Within r2SCAN, spinel MnCr2S4 (Fd-3m) is found to have a local spin moment on Mn of 4.15 Bohr magnetons. As measured, it has an ordered moment of 4.7 μB (for Mn, at 4.2 K, by neutron diffraction). cubic KMnF3 was studied in SCAN, where its local spin moment on Mn equals 4.18 Bohr magnetons. As measured, it has an ordered moment of 5 μB (perovskite, for Mn). L12-ordered Mn3Ir was studied in r2SCAN+rVV10, where its local spin moment on Mn equals 3.69 Bohr magnetons. Experiment gives it an ordered moment of 2.6 μB (L12 (AuCu3 type), for Mn). Within rev-vdW-DF2, Heusler Ru2MnSi (#225) is found to have a local spin moment on Mn of 2.91 Bohr magnetons.